First-principles data

Measurements on Al0.6Ga0.4N (alloy, wurtzite, P63mc) find a band gap of 4.72 eV (film, 295 K, optical transmission). DD-RSH-CAM gives Ga2Al3N5 in Imm2 a calculated electronic band gap of 5.13 eV.

DFT-PBEsol gives a Cs2TcBr4I2(100) slab in I4/mmm (11.7 Å thick) a calculated electronic band gap of 0.00 eV.

HSEsol gives a MnCo3(100) slab in I4/mmm (5.2 Å thick) a calculated electronic band gap of 0.00 eV.

DFT-HSE06 gives the (11-20) surface of HfZrC in P3m1 (8.2 Å film) a calculated electronic band gap of 0.00 eV.

DFT-HSE06 gives a (10-10)-oriented slab of Hf2Ni4ZnGa (roughly 10 Å in thickness, outermost Ni sites occupied by Pd) a calculated electronic band gap of 0.00 eV.

DFT-PBEsol predicts that a (10-10)-oriented slab of Hf6AgSb2 (~13 Å thick, indexed on the ordered crystal's axes, outermost Hf replaced by Zr) has a calculated electronic band gap of 0.00 eV.

DSH gives Al2S2Se in I41md a calculated electronic band gap of 4.55 eV.

r2SCAN+SOC predicts that a SrY4Rh5(110) slab in P4/mmm (9.6 Å thick) has a calculated electronic band gap of 0.00 eV.

DFT-HSE06 gives a Ru5Pt2(010) slab in Immm (5.7 Å thick) a calculated electronic band gap of 0.00 eV.

DFT-HSE06 gives an isolated sheet of AlB2N3 in P63/mcm (5-layer-thick film) a calculated electronic band gap of 4.48 eV.

Experiment gives bulk Nb2O5 (U3O8 type) a band gap of 3.3 eV. r2SCAN+D3(BJ) gives a R-Nb2O5(010) slab (5.7 Å thick) a calculated electronic band gap of 3.02 eV.

In experiments on bulk BaTiSe3 (P31c), the band gap is 0.2 eV (lowest absorption edge in polarised infrared transmission). DFT-HSE06 predicts that a BaTiSe3(11-20) slab in P3m1 (4.5 Å thick) has a calculated electronic band gap of 2.55 eV.

DFT-HSE06 gives a CaMg5Se6(010) slab in C2/m (11.7 Å thick) a calculated electronic band gap of 1.91 eV.

DFT-r2SCAN predicts that the (101) surface of CsRu2As2 in I4/mmm (7.7 Å film) has a calculated electronic band gap of 0.00 eV.

DFT-HSE06 gives Cu2GaBS4 in C2 a calculated electronic band gap of 3.13 eV.

DFT-HSE06 gives a Pt5NiGeSi2(010) slab in Amm2 (11.5 Å thick) a calculated electronic band gap of 0.00 eV.

DFT-HSE06 predicts that a CdHg2S3(100) slab in Imm2 (8.3 Å thick) has a calculated electronic band gap of 1.83 eV.

BEEF-vdW gives Zr2Sn3S3Se7 in Cm (remark: doubtful: the gap is so narrow that the bands may be crossed or inverted) a calculated electronic band gap of 0.03 eV.

HISS+SOC gives AgIBr2 in C2/m a calculated electronic band gap of 1.78 eV.

HSE06+D3 predicts that Sc8Se6Te5S in Pm has a calculated electronic band gap of 1.18 eV.

Measurements on Nb0.875Ti0.125 (alloy, Im-3m) find a band gap of 0 eV (a metal, no gap). OFR2 gives TiNb7 in I4/mmm a calculated electronic band gap of 0.00 eV.

HSE12s predicts that a HgZn3STe3(11-20) slab in P3m1 (4.2 Å thick) has a calculated electronic band gap of 3.19 eV.

HISS gives an Ir4CuAl5(110) slab in P4/mmm (8.4 Å thick) a calculated electronic band gap of 0.00 eV.

GW (G0W0@r2SCAN) gives an InAlPSb(010) slab in Cc (12.7 Å thick) a calculated electronic band gap of 1.83 eV.

DFT-HSE06 gives Ti3MoC3N in R3m a calculated electronic band gap of 0.00 eV.

r2SCAN+rVV10 gives a BaAgBiTe3(010) slab in P21/m (6.8 Å thick) a calculated electronic band gap of 0.97 eV.

DFT-PBEsol predicts that a BeTl2SiTe4(100) slab in I-42m (12.5 Å thick) has a calculated electronic band gap of 0.48 eV.

PBEsol+DMFT predicts that SrNi2Si2N in I4/mmm has a calculated electronic band gap of 0.00 eV.

optPBE-vdW gives a CsRbSb2S4(100) slab in C2 (7.9 Å thick) a calculated electronic band gap of 1.97 eV.

AM05 predicts that TiNi2Cu in Pmmn has a calculated electronic band gap of 0.00 eV.

evGW@r2SCAN gives Tl3Al3Se4Te2 in Cm a calculated electronic band gap of 0.69 eV.

HISS predicts that the (10-10) surface of SnAs in P63/mmc (3.4 Å film) has a calculated electronic band gap of 0.00 eV.